First-principles data

Compound & Symmetry & System & Method & Remark & Theoretical band gap [eV] & experiment \\
\hline
AlCu2GaO4 & P-3m1, #164 & - & GW (G0W0 from PBE) & - & 2.33 & CuAl0.5Ga0.5O2 (alloy, R-3m): band gap = 2.84 eV (optical absorption) \\
KWO3 & Pm-3m & - & PBEsol & - & 0.00 & - \\
Pb3Sn2Se2Te3 & I4mm & -1.5% uniaxial strain along [110] & r2SCAN & - & 0.33 & - \\
NiSi2Ti & P4/mmm, #123 & under uniaxial strain of +1.6% in the [001] direction & PBEsol & - & 0.00 & - \\
ordered Cd0.5Hg0.5S & P3m1, #156 & uniaxial ε_[0001] = +2%, ε⊥ = 0 & PBEsol & doubtful: the gap is so narrow that the bands may be crossed or inverted & 0.12 & - \\
AsGa2InP2 & P3m1, #156 & 4 GPa & GW (G0W0 from PBE) & - & 0.91 & - \\
Ge2Lu & Cmmm, #65 & - & r2SCAN+SOC & - & 0.00 & Ge2Lu (ZrSi2 type, Cmcm): band gap = 0 eV (a metal, no gap) \\
rutile F2Mg & P42/mnm, #136 & -3.6% biaxial strain parallel to (001) & HSE06@PBE & - & 9.58 & unstrained F2Mg (P42/mnm): optical gap = 11.8 eV (single crystal) \\